DFT results

Formula  Space group  System  experiment  Method  Remark  Result
ZrSnS2Te2  P-3m1  -  -  r2SCAN+D3(BJ)  -  ΔE_f -0.79 eV/atom
Pd₆Co  C2/m  -  -  MACE-MPA-0 (machine-learned potential)  -  bulk modulus K 157 GPa
Hg3Sn2S2Te3  R3m  -  -  r2SCAN  -  density of states within about 0.2 eV of the Fermi energy 0.309 states/eV per atom
Pd₂CuGa  P4/mmm  -  -  WC  -  ΔE_f -0.47 eV/atom
CsKCa2Sb2  P4mm  -  -  PBEsol  without LO-TO splitting  ω_max(Γ) 196 cm^-1
Ti₂NbCo₃  Amm2  10 GPa  -  r2SCAN  -  density of states within about 0.2 eV of the Fermi energy 0.933 states/eV per atom; near-E_F spin polarization -34.40 %; maximum spin magnetic moment on a single atom 1.464 μB
shandite-type Co₃Sn₂S₂  -  -1% isotropic strain within the (101̄0) plane  Co3Sn2S2 (R-3m): ordered moment = 0.28 μB (for Co, roughly, at 8 K, by neutron diffraction, on co-aligned single crystals)  PBEsol  -  density of states within about 0.2 eV of the Fermi energy 0.530 states/eV per atom; near-E_F spin polarization 24.02 %; maximum spin magnetic moment on a single atom 0.330 μB; strain energy 2.338 meV/atom; direction-averaged in-plane stress σ_ip (positive for tension) -2.434 GPa
In₂GaS  Cmcm  -1% isotropic strain within the (010) plane  -  PET-OMAD-S (machine-learned potential)  -  strain energy 1.109 meV/atom; direction-averaged in-plane stress σ_ip (positive for tension) -0.823 GPa
Cu2CrGaO4  P-3m1  spins 120° spiral  -  LDA  -  maximum spin magnetic moment on a single atom 2.631 μB; total energy with respect to the solution started from parallel spins -45.56 meV per Cr atom
CrP₂  P6̄m2  -  -  vdW-DF3-opt1  -  V/N 14.2 Å³ per atom
P₃Cl₁₄Br  I4/m  uniaxial strain ε = -2% along [110]  -  r2SCAN  -  V/N 26.3 Å³ per atom
TiW3C2N2  P3m1  -  -  PBEsol  -  ΔE_f -0.47 eV/atom
Li₂HAsS₄  P1  -  -  MACE-MPA-0 (machine-learned potential)  -  bulk modulus K 17 GPa
C6H8N2O2Te  P21/c  -  -  rVV10  -  mean bond length between the Te site and its 4 nearest neighbours 1.954 Å
K2NiF4-type Sr₂SnO₄  I4/mmm  -  Sr2SnO4 (Cmce): optical gap = 4.6 eV (roughly, at an unstated temperature, by optical absorption)  optB86b-vdW  -  calculated E_g 2.93 eV
PdAuBi₂  P3̄m1  2 GPa  -  WC  -  bulk modulus K 103 GPa
X2-Sc2SiO5  C2/c  -0.75% biaxial strain in the (001) plane  -  PET-MAD-S 1.6+D3(BJ) (machine-learned potential)  -  strain energy 1.009 meV/atom; direction-averaged in-plane stress σ_ip (positive for tension) -1.903 GPa
TiRuNi3Al3  Amm2  -  -  SevenNet-l3i5 (machine-learned potential)  -  bulk modulus K 157 GPa
Cd4ZnS5  R3m  +0.8% biaxial strain in the (0001) plane  -  PBEsol  -  harmonic mean of the directional hole effective masses 0.304 m0; strain energy 0.737 meV/atom; direction-averaged in-plane stress σ_ip (positive for tension) 0.809 GPa
DyNb₂Al₄  I4/mmm  -  -  PBEsol  -  V/N 18.1 Å³ per atom
GdSH  P4/nmm  -  -  MACE-MPA-0 (machine-learned potential)  -  V/N 16.2 Å³ per atom
CaIr5  P6/mmm  -  -  r2SCAN  -  density of states within about 0.2 eV of the Fermi energy 1.347 states/eV per atom
LaIrSbO6  P312  -  -  TM  -  ΔE_f -1.90 eV/atom
bcc Ag  -  2.5 GPa  Ag (Fm-3m) at ambient pressure: volume = 17.05 Å³/atom (293 K, diffraction)  r2SCAN-L  -  V/N 17.4 Å³ per atom
Ru₃CoCu₆Al₂  Cm  -  -  HSE06  -  total magnetic moment per atom 0.36 Bohr magnetons per atom
Mg2HfGeO6  R3  +3.6% uniaxial strain along [0001]  -  WC  -  electron band mass 0.42 m0
CrCo₃Te₄  P4̄3m  -  -  LDA  doubtful: it includes the strain energy of another functional's geometry  ΔE_f -0.01 eV/atom
C₁₂H₁₄N₄O₆Zn  P1̄  -  -  r2SCAN+D4  doubtful  harmonic mean of the directional hole effective masses 2.914 m0
Si₃Sb₄  P4̄3m  -  -  r2SCAN  -  ΔE_f 0.20 eV/atom
Nb₂Co₂In  P4/mbm  -  -  LAK  -  density of states within about 0.2 eV of the Fermi energy 0.694 states/eV per atom
TaWSSe₃  P3̄m1  8 GPa  -  LDA (VWN)  -  density of states within about 0.4 eV of the Fermi energy 0.357 states/eV per atom
LaAu₂Li₂  I4/mmm  +0.8% isotropic strain within the (001) plane  -  r2SCAN  -  V/N 21.3 Å³ per atom